DFT results

BeSiB2N4 (I-42m, #121) / HSE06 hybrid DFT / theoretical band-gap energy: 4.94 eV
PtAuInBi (P3m1, #156) / r2SCAN meta-GGA / calculated density: 13.07 g/cm^3 / energy above the convex hull of competing phases: 36 meV per atom / atomization energy per atom: 3.75 eV per atom / density of states at the Fermi level: 0.40 per eV per atom
CsCuZnTe2 (I-4m2, #119) / HSE06 hybrid DFT / formation energy: -0.72 eV per atom
In4Te2S (Pnnm, #58), temperature: 600, bands: hse06, carriers: holes, doping: 19 / AMSET without the carriers' screening of phonons (r²SCAN's bands fitted to HSE06's, with spin-orbit coupling) / p-type carrier mobility at 600 K computed with AMSET: 16 cm²/Vs / AMSET hole mobility along the second-best axis at 600 K: 17 cm²/Vs / Fröhlich scattering fraction for holes in the impurity-free crystal at 600 K: 86 % / polar optical phonon scattering rate of holes in the pure crystal at 600 K: 166.8 per ps / hole drift mobility μ computed using AMSET at a carrier density of 10¹⁹ cm⁻³ and 600 K: 15 cm²/Vs / AMSET electrical conductivity at 600 K for a hole concentration of 10¹⁹ cm⁻³: 24 S/cm
Ba3MgTe2S3 (P6_3/m, #176) / HSEsol / theoretical minimum direct energy gap: 1.34 eV / calculated density: 4.92 g/cm^3 / energy above the convex hull of competing phases: 22 meV per atom
Hf3V4O16 (P-1, #2), spin-unpolarized / r²SCAN+U / calculated density: 6.52 g/cm^3
Sc3Ru4Sn (Im-3m, #229) / DFT (PBEsol) / B_0: 175 GPa
ZnGa2GeN4 (I-4), temperature: 300 / Boltzmann equation in the hybrid HSE06 / directionally averaged HSE06 κ_L at 300 K: 88.6 W m-1 K-1 / κ_L along the lowest-κ direction at 300 K (HSE06, BTE): 86.87 W m-1 K-1 / max/min LTC anisotropy at 300 K (DFT-HSE06 + BTE): 1.03 / average phonon linewidth-to-frequency ratio at 300 K from the Boltzmann transport equation with HSE06: 0.32 % / relative coherence contribution to the lattice thermal conductivity at 300 K (BTE, HSE06): 0.13 %
In2O3 (Pbcn), (100) surface / r2SCAN meta-GGA / VBM depth below vacuum: 5.97 eV; vs measured: In2O3 (Ia-3): ionisation energy 8.15 eV
MgSi9C9 (P3m1) / DFT (PBEsol) / G: 169 GPa / modulus of elasticity in tension: 396 GPa
Hf2TiN2 (C2/m, #12) / r2SCAN meta-GGA / plasma energy ħω_p (r2SCAN): 3.38 eV / r2SCAN square-wire resistivity ρ (w = 8 nm, T = 300 K): 46.7 uOhm cm / phonon contribution to the resistivity at 77 K (Ziman formula, r2SCAN meta-GGA): 4.16 uOhm cm / Drude momentum relaxation time at T = 300 K calculated with r²SCAN: 11.7 fs / r2SCAN relative temperature coefficient of the electron-phonon resistivity, d(ln ρ)/dT, at 300 K: 0.426 % per K / electrical resistivity anisotropy ratio (max/min): 2.42
InMo3S3 (P6_3/m, #176) / r2SCAN meta-GGA / theoretical band-gap energy: 0.00 eV
CaY3C6 (R3c, #161) / r2SCAN meta-GGA / cell volume per atom: 14.3 Å3/atom
ZnSnN2 (P-4m2, #115) / r²SCAN+rVV10 / cell volume per atom: 13.3 Å3/atom
CaBi2O4 (Pbam, #55) / r²SCAN+rVV10 / magnetic moment: 0.00 Bohr magnetons per atom
CdSc2O4 (Pnma) / r2SCAN meta-GGA / r2SCAN electronic dielectric constant: 4.73
TiNbB2 (Amm2, #38) / r2SCAN meta-GGA / cell volume per atom: 11.0 Å3/atom
Hg2GeTe4 (I-4), (101) surface / r²SCAN+rVV10 (remark: may be polar) / surface energy σ: 0.41 J m-2
Ni2FeS3 (Pnma, #62) / r2SCAN meta-GGA / calculated density: 5.20 g/cm^3 / energy above the convex hull of competing phases: 33 meV per atom / atomization energy per atom: 4.28 eV per atom / density of states at the Fermi level: 0.10 per eV per atom
InSbSe3 (Pnma, #62) / HSE06+D3 / magnetic moment: 0.00 Bohr magnetons per atom
FeAl3 (P4_2/mnm, #136), (221) slab, spin-unpolarized / r2SCAN meta-GGA (remark: may be polar) / surface energy σ: 2.01 J m-2
ScSnS3 (P3_112, #151) / r²SCAN, without spin-orbit coupling, averaged at 300 K, over all directions / average effective mass of holes: 0.57 m0
Na2CuAsS4 (I-4, #82) / r²SCAN+rVV10 / theoretical band-gap energy: 1.54 eV
TlSb2O6 (P-31m, #162) / r²SCAN+rVV10 / degree of current spin polarization (negative when minority-spin dominated): 0.00 % / v_F (rms): 3.64 10⁵ m/s / ω_p,min over all directions: 2.41 eV / resistivity–MFP product: 28.2 10⁻¹⁶ Ω m² / ρ × λ (best axis): 21.7 10⁻¹⁶ Ω m² / (ρλ)_max (worst axis): 33.1 10⁻¹⁶ Ω m²
ZnGeN2 (Pmc2_1, #26), temperature: 300 / r2SCAN meta-GGA / κ_L along c at 300 K (r2SCAN-BTE): 72.97 W m-1 K-1
CdI2-type SnSe2 / HSE06+D3 / cell volume per atom: 24.6 Å3/atom; vs measured: volume 25.73 Å³/atom (diffraction)
Na2Li2Ni2Si17 (I4_1/amd, #141), spin-unpolarized / HSE06 hybrid DFT / theoretical band-gap energy: 0.00 eV
K2ZnV2O7 (P-421m), temperature: 300 / Boltzmann equation in PET-MAD, on a structure that the potential relaxed and DFT didn't / Tr(κ_L)/3 at 300 K (BTE, ML interatomic potential): 0.85 W m-1 K-1 / MLIP-BTE lattice thermal conductivity κ_L in the best-conducting direction at 300 K: 1.00 W m-1 K-1 / lattice thermal conductivity along the least conductive direction at 300 K (BTE, machine-learned potential): 0.56 W m-1 K-1 / max-to-min anisotropy ratio of the phonon thermal conductivity at 300 K from BTE calculations with a machine-learned force field: 1.79 / isotopically pure mean κ_L at 300 K (MLIP, BTE): 0.86 W m-1 K-1 / average fractional linewidth Γ/ω at T = 300 K from the phonon BTE with an ML potential: 6.97 %
BiTe2 (P-3m1, #164) / r²SCAN+D4 / degree of current spin polarization (negative when minority-spin dominated): 0.00 % / v_F (rms): 9.98 10⁵ m/s / plasma frequency for light polarized along a: 6.83 eV / b-axis plasma energy ħω_p: 6.83 eV / Drude plasma frequency for E ∥ c: 8.11 eV / ω_p,min over all directions: 6.83 eV
Ni5Al6O14 (P2/m, #10) / HSE06 hybrid DFT / theoretical band-gap energy: 4.56 eV
NaBaN (P213) / r2SCAN meta-GGA / G: 17 GPa / modulus of elasticity in tension: 46 GPa
Pt7S8 (Pmmm, #47) / r²SCAN+rVV10, for the best-conducting or the mean polarisation (remark: above a zero of ε1 at 0.57 eV that is too damped to count) / lowest plasmon energy for the electric field along the most conductive direction or averaged over directions: 22.04 eV